Simulation summary

1. Ba2ZnHfTe5 in Cmc21: HSE06 theoretical band gap 0.78 eV
2. luzonite-type In3GaAs4 in P-43m: GW (G₀W₀@HSE06) theoretical band gap 0.69 eV; vs experiment: In3GaAs4 (alloy, F-43m): band gap 0.57 eV (13 K, photoluminescence)
3. Hf3Ni3PdAs4 in Pm: HSE06 theoretical band gap 0.00 eV
4. Cs6AuCl5 in C2/m: r²SCAN+rVV10 theoretical band gap 4.11 eV
5. La2NF in R-3m: HSE06 theoretical band gap 0.00 eV
6. Rh2TiGa in I4/mmm: r2SCAN theoretical band gap 0.00 eV
7. Rb3CeY2S6 in C2/m: HSE06 theoretical band gap 2.95 eV
8. RbCaH3 in Pm-3m: GW (G₀W₀@r²SCAN) theoretical band gap 6.20 eV
9. Ba3Cu2P4 in C2/m: r2SCAN theoretical band gap 0.00 eV
10. LiV3O6(TeO3)2 in P-1: HSE06 theoretical band gap 3.11 eV
11. AgNTe2 in Cmmm: HSE06 theoretical band gap 0.00 eV
12. Li4Sn3O8 in R-3m: HSE06 theoretical band gap 4.43 eV
13. GdMnBr in P-3m1: HSE06 theoretical band gap 0.00 eV
14. LaVS3 in Pnma: HSE06 theoretical band gap 0.99 eV
15. RbTlGeOSe2 in C2/m: HSE06 theoretical band gap 2.71 eV
16. Pd3Pt3Sn2 in Pmmm: r2SCAN theoretical band gap 0.00 eV
17. YPuS3 in Pnma: HSE06 theoretical band gap 1.11 eV
18. C11H16Cl2N2O2Zn in P-1: HSE06 theoretical band gap 3.50 eV
19. CaTh(PO4)2 in P-1: r2SCAN theoretical band gap 5.34 eV
20. RbHgI in P4/nmm: HSE06 theoretical band gap 1.85 eV
21. HgU2I6 in P-31m: HSE06 theoretical band gap 2.34 eV
22. Ni6Zn5Sn in Cmmm: r2SCAN theoretical band gap 0.00 eV
23. TlCrO4 in Pnma: HSE06 theoretical band gap 3.04 eV
24. TeSeO4 in Pmmn: HSE06 theoretical band gap 3.85 eV
25. Ba2V2TeO10 in Pbca: HSE06 theoretical band gap 4.27 eV
26. LiMnP2O7 in C2: HSE06 theoretical band gap 2.96 eV
27. TlLa3O6 in Cmc21: HSE06 theoretical band gap 3.16 eV
28. RbNpCl5 in C2/c: HSE06 theoretical band gap 3.26 eV
29. Sr3MgSb2O9 in P-3m1: HSE06 theoretical band gap 2.99 eV
30. Cs2GeW3O12 in C2: HSE06 theoretical band gap 4.15 eV
31. ZnAlMoO4 in Cmcm: HSE06 theoretical band gap 2.62 eV
32. Cs2NaLaCl6 in C2/m: HSE06 theoretical band gap 6.55 eV